NaVF4 in P21/c by r2SCAN meta-GGA -> E<sub>form</sub> -3.23 eV/atom
IrCo<sub>2</sub>Ni in P-6m2, hexagonal by r2SCAN+rVV10 (remark: doubtful: it includes the strain energy of another functional's geometry) -> E<sub>form</sub> 0.05 eV/atom
RbMgBi in P4/nmm, tetragonal by WC (remark: doubtful: it includes the strain energy of another functional's geometry) -> E<sub>form</sub> -0.50 eV/atom
TiV<sub>2</sub>Ir in Ama2, orthorhombic by r2SCAN+SOC (remark: doubtful: it includes the strain energy of another functional's geometry) -> E<sub>form</sub> -0.58 eV/atom
LiCd<sub>2</sub>GaSe<sub>4</sub> in I-42m, tetragonal by MACE-MPA-0 (machine-learned potential) -> E<sub>form</sub> -0.78 eV/atom
ordered Zn<sub>0.375</sub>Cd<sub>0.625</sub>S in Pm, monoclinic by SCAN+rVV10 (remark: doubtful: it includes the strain energy of another functional's geometry) -> E<sub>form</sub> -0.84 eV/atom
ordered CdSnSe<sub>1.25</sub>S<sub>0.25</sub>Te<sub>0.5</sub> in I4mm, tetragonal by DFT (PBEsol) -> E<sub>form</sub> -0.39 eV/atom
ordered Cd<sub>0.5</sub>Zn<sub>0.5</sub>Se<sub>0.75</sub>Te<sub>0.25</sub> in C2, monoclinic by rMS-RPBEl (remark: doubtful: it includes the strain energy of another functional's geometry) -> E<sub>form</sub> -0.53 eV/atom
Pb<sub>2</sub>CdSSe<sub>2</sub> in I4mm, tetragonal by HSE06 hybrid DFT -> E<sub>form</sub> -0.58 eV/atom
CoPt<sub>3</sub>CuNi<sub>3</sub> in C2, monoclinic by HSE06 hybrid DFT (remark: doubtful: it includes the strain energy of another functional's geometry) -> E<sub>form</sub> -0.28 eV/atom
ordered In<sub>0.125</sub>Ga<sub>0.625</sub>Al<sub>0.25</sub>P<sub>0.25</sub>As<sub>0.75</sub> in Fmm2, orthorhombic by r2SCAN meta-GGA -> E<sub>form</sub> -0.50 eV/atom
MgMoO<sub>4</sub> in C2/c, monoclinic by rVV10 -> E<sub>form</sub> -2.45 eV/atom [expt.: MgMoO4 (C2/m): formation enthalpy = -1400 kJ/mol (298 K, Kubaschewski's thermochemical tables)]
NbMo in Pm-3m, cubic by DFT (PBEsol) -> E<sub>form</sub> -0.13 eV/atom
UPtGe in Imm2 by PET-OMat-S (machine-learned potential) -> E<sub>form</sub> -0.64 eV/atom
ZnTeMoO6 in P21212, sheet, 1 layer by TM (remark: doubtful: it includes the strain energy of another functional's geometry) -> E<sub>form</sub> -1.56 eV/atom
AgCu<sub>3</sub> in P4/mmm, tetragonal by HSE06 hybrid DFT (remark: doubtful: it includes the strain energy of another functional's geometry) -> E<sub>form</sub> 0.06 eV/atom
LaCu<sub>2</sub>F<sub>6</sub> in C2/m, monoclinic by SevenNet-l3i5 (machine-learned potential) -> E<sub>form</sub> -2.58 eV/atom
Hf<sub>12</sub>Co<sub>3</sub>Pt in Fm-3, cubic by r2SCAN meta-GGA -> E<sub>form</sub> -0.04 eV/atom
NiSn<sub>6</sub>Bi in C2/m, monoclinic by r2SCAN+rVV10 -> E<sub>form</sub> 0.07 eV/atom
ordered In<sub>0.5</sub>Ga<sub>0.5</sub>SbSeTe<sub>2</sub> in Pm, monoclinic by r2SCAN+D3(BJ) -> E<sub>form</sub> -0.27 eV/atom
wolframite-type ScNbO4 in P2/c by DFT (PBEsol) -> E<sub>form</sub> -3.16 eV/atom
AuAl in P6<sub>3</sub>/mcm, hexagonal by DFT-LDA (remark: doubtful: it includes the strain energy of another functional's geometry) -> E<sub>form</sub> -0.32 eV/atom [expt.: AuAl (β): formation enthalpy = -77.4 kJ/mol, or -0.401 eV/atom]
Ca2Cu4SiGe in P-3m1 by HSE06 hybrid DFT (remark: doubtful: it includes the strain energy of another functional's geometry) -> E<sub>form</sub> -0.30 eV/atom
BeCd<sub>2</sub>O<sub>3</sub> in Cmc2<sub>1</sub>, orthorhombic by SevenNet-l3i5 (machine-learned potential) -> E<sub>form</sub> -1.56 eV/atom